Computed values

With PBEsol, we obtain for a two-dimensional crystal of TiSeTe (remark: doubtful) a work function of 4.86 eV.
Calculations on Pb2TiSnO6 (P4mm) with HSE06 yield a computed direct band gap of 3.342 eV.
Calculations on trigonal CdMnSSe (P3m1) (moments aligned ferromagnetically) with PBE yield a heat of formation of -0.53 eV atom⁻¹.
Calculations on monoclinic Ga3P2N (Cc) (-2.4% uniaxial strain parallel to [010]) with PBE yield a mean atomic volume of 17.1 Å³ per atom.
Calculations on trigonal HfSn3Se8 (P-3m1) (-2.4% equibiaxial strain in (0001)) with PBE+D3(BJ) yield an ε⊥ (normal to the (0001) plane) of 2.224 %.
With rev-vdW-DF2, we obtain for trigonal In2Al4N5Sb (P3m1) a D(E) averaged from about 0.4 eV below to about 0.4 eV above EF of 0.114 states/eV per atom.
With PET-MAD-S 1.6 (machine-learned potential), we obtain for tetragonal Zn2BVAs4 (I-4) a heat of formation of -0.05 eV atom⁻¹.
With PW91, we obtain for orthorhombic Ag5CuSn2 (Pmm2) a compression modulus of 85 GPa.
With r2SCAN, we obtain for cubic Na3ScF6 (Fm-3m) an electron band mass of 0.61 m₀.
With PBE, we obtain for monoclinic TaMo3N4 (C2/m) (remark: doubtful: it includes the strain energy of another functional's geometry) a heat of formation of -0.57 eV atom⁻¹.
With PBEsol+D3(BJ), we obtain for trigonal InGaAlN3 (P3m1) an electron band mass of 0.13 m₀.
Calculations on monoclinic BaCaCd4Sb4 (P2/m) (uniaxial [010] strain of +4.5%, laterally clamped) with revPBE (remark: doubtful) yield a D(E) averaged from about 0.2 eV below to about 0.2 eV above EF of 0.035 states/eV per atom.
Calculations on orthorhombic RuPC (Pmm2) with MACE-MPA-0 (machine-learned potential) yield a heat of formation of 0.40 eV atom⁻¹.
With MACE-MPA-0+D3(BJ) (machine-learned potential), we obtain for tetragonal Zn4GeSiO8 (I-4) (+3% uniaxial strain parallel to [100]) a mean atomic volume of 12.0 Å³ per atom.
Calculations on tetragonal KScF4 (I-4m2) with PBEsol yield an electron band mass of 2.64 m₀.
Calculations on trigonal W2SSe3 (P3m1) with r²SCAN+D3(BJ) yield a mean atomic volume of 19.9 Å³ per atom.
With PET-OMat-S (machine-learned potential), we obtain for tetragonal CsKAgSbCl6 (P42/mmc) a frequency of the lowest Γ-point optical mode (negative values denote imaginary frequencies) of -62.45 1/cm.
With PET-OMat-S (machine-learned potential), we obtain for orthorhombic RuPtS4 (Cmmm) (remark: without LO-TO splitting) a highest phonon wavenumber at q = 0 (without LO–TO splitting) of 415 1/cm.
With r2SCAN, we obtain for tetragonal Zr2N2O (I4/mmm) (remark: doubtful) a direction-averaged hole mass mh (harmonic mean) of 0.670 m₀.
With optB88-vdW, we obtain for tetragonal Pb2Rh (I4/mcm) a D(E) averaged from about 0.2 eV below to about 0.2 eV above EF of 0.596 states/eV per atom.
Calculations on hexagonal VN (P63/mmc) with GFN1-xTB (tight binding) yield a frequency of the lowest Γ-point optical mode (negative values denote imaginary frequencies) of 121.2 1/cm.
With PBE, we obtain for orthorhombic MgCuPCl (Pmm2) (1.5 GPa) a maximum distance from Mg to its first-shell neighbors of 2.473 Å and a relative volume variation of -4.785 %.
Calculations on MgZnO2 (P3m1) (+1.5% biaxial strain in the (0001) plane) with LDA yield a direction-averaged hole mass mh (harmonic mean) of 1.067 m₀, a ΔE vs. the undeformed cell of 3.025 meV per atom and an average of the two in-plane principal stresses (tension taken as positive) of 2.810 GPa.
With PBEsol+D3(BJ), we obtain for InGaAlP3 (Cm) (at 4 GPa) a mean atomic volume of 20.7 Å³ per atom.
With TPSS, we obtain for antiperovskite Fe3PdN a computed electronic band gap of 0.00 eV.
With HSE06, we obtain for tetragonal NaNbO3 (P4mm) a computed direct band gap of 4.042 eV. Experiment gives NaNbO3 (Pbcm) a smallest direct gap of 4.45 eV (295 K, spectroscopic ellipsometry).
With LDA, we obtain for rhombohedral B2NP (R3m) a frequency of the lowest Γ-point optical mode (negative values denote imaginary frequencies) of 291.0 1/cm.
With SevenNet-l3i5 (machine-learned potential), we obtain for ZrHf3Si8 (C222) a heat of formation of -0.54 eV atom⁻¹.
Calculations on cubic double perovskite Sr2NiWO6 with PBEsol (remark: doubtful) yield a direction-averaged hole mass mh (harmonic mean) of 0.696 m₀.
With HSEsol, we obtain for a two-dimensional crystal of PtS2 a conduction band minimum below the vacuum level of 4.40 eV.
Calculations on rhombohedral BaSr2P2O8 (R-3m) (+1.5% equibiaxial strain in (0001)) with PBE yield a direction-averaged hole mass mh (harmonic mean) of 2.148 m₀, a ΔE vs. the undeformed cell of 2.436 meV per atom and an average of the two in-plane principal stresses (tension taken as positive) of 2.110 GPa.
With PBEsol, we obtain for Cs5Cl3Br2 (Cmmm) (+2% uniaxial strain along [010], other dimensions held) a direction-averaged hole mass mh (harmonic mean) of 1.216 m₀, a ΔE vs. the undeformed cell of 1.099 meV per atom and a stress along the uniaxial loading direction (positive for tension) of 0.552 GPa.